Calculated properties

SnSi2O6 (C2) (at 3 GPa) was studied in mBJ, where its theoretical Eg equals 5.66 eV.
Within DFT (PBEsol), ordered Hf0.5Zr0.5Si2 (Amm2) (on the lattice of HfTiSi4) is found to have a theoretical Eg of 0.00 eV.
intermetallic PtTl4 (Im-3m) (at 1 GPa) was studied in DFT (PBE), where its theoretical Eg equals 0.00 eV.
Within revPBE, NiRu2Zn (P4/mmm) is found to have a theoretical Eg of 0.00 eV.
Within r2SCAN meta-GGA, the bismuth titanium aluminum oxide Bi3TiAl2O9 (P4/mmm) (at 12 GPa) is found to have a theoretical Eg of 0.00 eV.
ordered AlSe0.5S0.5 (Pmn21) (-1.6% uniaxial strain along [100]) was studied in DFT-LDA (remark: doubtful: it relaxed to a cell whose proportions differ from the given one's by over 8%), where its theoretical Eg equals 1.63 eV.
ordered InTe0.5Se0.5 (R3m) (-4.5% biaxial strain in the (0001) plane) was studied in PBE0@PBE, where its theoretical Eg equals 1.81 eV.
NaTiSi2O6 (C2/c) (+1.5% uniaxial strain along [100]) was studied in DFT (PBE), where its theoretical Eg equals 0.19 eV.
Experiment gives SnO (P4/nmm) a band gap of 0.7 eV (indirect, approximate). Within HSE06@PBE, the tin oxide SnO (Cmce) is found to have a theoretical Eg of 2.09 eV.
Experiment gives SnO2 (P42/mnm) a band gap of 3.6 eV (0 K). the tin oxide SnO2 (P6222) was studied in HSE06@PBE, where its theoretical Eg equals 3.66 eV.
ordered Cd0.5Zn0.5Hf2O5 (Amm2) was studied in HSE06@PBE, where its theoretical Eg equals 5.26 eV.
When SiSe2 (phase not stated) is measured, the band gap is 2.4 eV. Within DFT-LDA, orthorhombic SiSe2 is found to have a theoretical Eg of 1.55 eV.
When Th2Pd (I4/mcm) is measured, the band gap is 0 eV (C16, a metal, no gap). Within DFT (PBEsol), Th2Pd (I4/mcm) is found to have a theoretical Eg of 0.00 eV.
BiIn3O6 (R3) (-1% biaxial strain in the (0001) plane) was studied in DFT (PBE), where its theoretical Eg equals 1.89 eV.
AgLiTaNbO6 (R3) was studied in DFT (PBE), where its theoretical Eg equals 2.28 eV.
As measured, K3Sb (hexagonal, P63/mmc) has a band gap of 1.1 eV (n-type photocathode). Within HSE06@PBE, hexagonal K3Sb (at 1 GPa) is found to have a theoretical Eg of 1.11 eV.
the lead tin oxide PbSnO2 (Pma2) (+2% biaxial strain in the (001) plane) was studied in PBE0@PBE (remark: doubtful: the k-points may have missed a band edge, or a crossing of bands), where its theoretical Eg equals 3.12 eV.
When HgS (P3221) is measured, the band gap is 2.0 eV. Within DFT (PBE), the mercury sulfide HgS (P3221) is found to have a theoretical Eg of 1.79 eV.
Ti6CN5 (P2/m) was studied in DFT (PBE), where its theoretical Eg equals 0.00 eV.
intermetallic SmLa (Pm-3m) was studied in DFT (PBEsol), where its theoretical Eg equals 0.00 eV.
wurtzstannite Ag2ZnSnS4 was studied in PBE0@PBE, where its theoretical Eg equals 2.20 eV.
Within HSE03, a nanosheet of Bi5SbS9 (+3% biaxial strain in its plane) is found to have a theoretical Eg of 1.06 eV.
Within HSE06 hybrid DFT, YInN2 (P-3m1) is found to have a theoretical Eg of 1.81 eV.
Within DFT (PBE), ordered Ge0.5Si2.5N4 (I-4) (+3% biaxial strain in the (110) plane, other dimensions held) is found to have a theoretical Eg of 2.88 eV.
Na2Ge2Se5 (Cmcm) (-1.6% uniaxial strain along [010]) was studied in HSE06 hybrid DFT, where its theoretical Eg equals 2.62 eV.
Cd3SSe2 (P3m1) was studied in DFT (PBE), where its theoretical Eg equals 0.55 eV.
Within PW91, the niobium titanium silicide NbTi2Si6 (C222) is found to have a theoretical Eg of 0.00 eV.
Within DFT (PBE), InSc2N3 (P-3m1) (+1.6% biaxial strain in the (0001) plane, other dimensions held) is found to have a theoretical Eg of 1.14 eV.
Pb2BiTaO6 (R-3) was studied in PBE0@PBE, where its theoretical Eg equals 3.59 eV.
the sodium niobium sulfide NaNbS2 (P63/mmc) (-1.5% biaxial strain in the (10-10) plane) was studied in HSE06@PBE, where its theoretical Eg equals 1.03 eV.
In the lab, HgSe (F-43m) shows a band gap of 0.0 eV (zero-gap material). cinnabar-type HgSe was studied in PBE0@PBE, where its theoretical Eg equals 2.24 eV.
Within WC, VW2MoSi8 (P2/m) (+1% biaxial strain in the (010) plane) is found to have a theoretical Eg of 0.00 eV.